According to GGA-PBEsol, the (100) surface of rutile CrO2 (space group P42/mnm) (11.0 Å film) has a work function of 6.04 eV. At the GGA-PBEsol level, monoclinic ordered In0.8Ga0.2As0.4Sb0.6 (space group No. 8) shows a lowest optical phonon at the zone centre (negative if imaginary) of 35.16 cm⁻¹. According to r²SCAN, Ga substituting for Si in Cd2GeSiO6 (space group R3) (1 in 4) has a lattice constant a of 5.044 Å, a lattice constant c of 14.97 Å, a mean distance from the doped site to its 6 nearest neighbours of 1.983 Å and a change in volume per atom of 1.573 %. According to r²SCAN+D3(BJ), the trigonal ZnSiN2 (11-20) surface (space group No. 156) (7.7 Å thick) has a surface energy of 1.49 J/m2. Measurements on SnO (P4/nmm) find a volume of 17.48 Å³/atom (diffraction). According to PBE+D3(BJ), α-SnO (space group No. 129) has a volume of 17.5 Å³/atom. According to PBE+D3(BJ), a sheet of tetradymite-type Bi2Se2Te (1L nanosheet) has an ionization energy of 5.91 eV. According to PBEsol+D3, a sheet of Sn3SSe5 (space group Cm) (4 layers) (remark: doubtful) has a mean electron mass of 0.35 m_e. According to GGA-PBEsol, a neutral yttrium interstitial (Y_i) in tetragonal YTiGe (space group No. 129) (24-atom supercell, elemental reference states) has a defect formation energy of 3.60 eV. At the GGA-PBE level, orthorhombic HfS2 (space group No. 29) shows a mean electron mass of 0.80 m_e. At the GGA-PBE level, a (110) film of MnO (about 9 Å thick, with Cd for the outermost Mn) shows a density of states within about 0.2 eV of the Fermi level of 0.550 states/eV per atom, a spin polarisation near the Fermi level of 77.85 % and a largest spin moment on one atom of 4.054 μB. At the GGA-PBE level, NbW2Mo2 (space group C2/m) shows a volume of 16.3 Å³/atom. At the PBE+D3(BJ) level, trigonal HfSeTe (space group No. 156) shows a density of states within about 0.2 eV of the Fermi level of 0.225 states/eV per atom and a mean Fermi velocity of 4.109 10⁵ m/s. According to LDA, the marcasite-type RuAs2 (100) surface (5.4 Å thick) has a work function of 4.96 eV. According to WC, a (001) film of VW2 (~13 Å thick ({110} of the parent cubic lattice)) has a density of states within about 0.2 eV of the Fermi level of 0.695 states/eV per atom. At the GGA-PBEsol level, monoclinic HfSn2GeO8 (space group No. 10) shows a volume of 11.5 Å³/atom. According to GGA-PBEsol, substitutional carbon on the nitrogen site (C_N) in tetragonal NaLiAsPN4 (space group No. 82) (substituted fraction x = 1/16) has a lattice constant a of 4.947 Å, a lattice constant c of 7.211 Å, a mean distance from the doped site to its 2 nearest neighbours of 1.812 Å and a change in volume per atom of 1.273 %. At the LDA level, orthorhombic ordered Hf0.5Zr0.5NbW (space group No. 51) (remark: doubtful) shows a density of states within about 0.4 eV of the Fermi level of 0.863 states/eV per atom. According to GGA-PBEsol, the rhombohedral ZrNbC2 (11-20) surface (space group No. 166) (6.4 Å thick) has a work function of 3.61 eV. According to r²SCAN+rVV10, the (100) surface of VNbO4 (space group Imm2) (8.0 Å film) has a largest spin moment on one atom of 1.779 μB. According to GGA-PBE, the orthorhombic TiRuSi (001) surface (space group No. 62) (14.5 Å thick) has a density of states within about 0.2 eV of the Fermi level of 0.821 states/eV per atom. According to PET-OMat-S (machine-learned potential), trigonal IrCo3Ni2 (space group No. 164) has a shear modulus (Hill average) of 108.7 GPa, a Young's modulus (Hill average) of 279.7 GPa, an elastic constant C11 of 407.5 GPa, an elastic constant C12 of 157.4 GPa, an elastic constant C13 of 113.8 GPa and an elastic constant C33 of 389.4 GPa. At the r²SCAN level, monoclinic ordered Ta0.5Nb0.5WSO3 (space group No. 8) shows an energy of formation of -1.89 eV/atom. According to PBE+D3(BJ), a sheet of monoclinic ZrMoSe4 (space group No. 8) (1L nanosheet) has an energy of formation of -0.73 eV/atom. According to MACE-MPA-0 (machine-learned potential), trigonal NiCuAl (space group No. 156) has a shear modulus (Hill average) of 48.40 GPa, a Young's modulus (Hill average) of 129.3 GPa, an elastic constant C11 of 197.8 GPa, an elastic constant C12 of 89.94 GPa, an elastic constant C13 of 86.65 GPa and an elastic constant C33 of 264.6 GPa. According to PET-MAD-S 1.6 (machine-learned potential), substitutional bismuth on the tellurium site (Bi_Te) in trigonal MoReS3Te (space group No. 156) (substituted fraction x = 1/4) (remark: doubtful: it includes the strain energy of another functional's geometry) has a substitution energy of -0.07 eV. At the LDA level, hexagonal NbWAlC (space group No. 187) shows a density of states within about 0.4 eV of the Fermi level of 0.446 states/eV per atom. At the GGA-PBEsol level, hexagonal Mg5Zn (space group No. 189) shows a density of states within about 0.4 eV of the Fermi level of 0.365 states/eV per atom, a Drude plasma energy (mean over directions) of 6.777 eV, a Drude plasma energy (in the basal plane) of 6.426 eV, a Drude plasma energy (along c) of 7.429 eV, a resistivity times mean free path, ρλ (mean over directions) of 11.13 10⁻¹⁶ Ω m² and a resistivity times mean free path, ρλ (in the basal plane) of 12.10 10⁻¹⁶ Ω m². In experiments on TaCo2 (Fd-3m), the volume is 12.59 Å³/atom (diffraction). According to EAM (force field), C14 Laves phase TaCo2 has a volume of 13.0 Å³/atom. At the r²SCAN level, a neutral B vacancy (next to 2 B, 3 Co, 2 Fe and 2 Ni) in FeCo2NiB4 (space group Amm2) (24-atom cell) (remark: doubtful) shows a mean outward shift of the defect site's first shell of neighbours of -0.004 Å and a largest shift of a host atom of 0.083 Å. According to GGA-PBEsol, Al2PAs (space group R3m) has a hole mass (harmonic mean over directions) of 0.277 m_e, a shear modulus (Hill average) of 42.30 GPa, a Young's modulus (Hill average) of 107.7 GPa, an elastic constant C11 of 143.9 GPa and an elastic constant C12 of 51.39 GPa. According to GGA-PBE, the (100) surface of LiCuS2 (space group Pnnm) (5.8 Å film) has a theoretical band gap of 1.01 eV. According to WC, Pt substituting for Ir in fcc Ir (space group Fm-3m) (1 in 27) has a density of states within about 0.4 eV of the Fermi level of 0.896 states/eV per atom.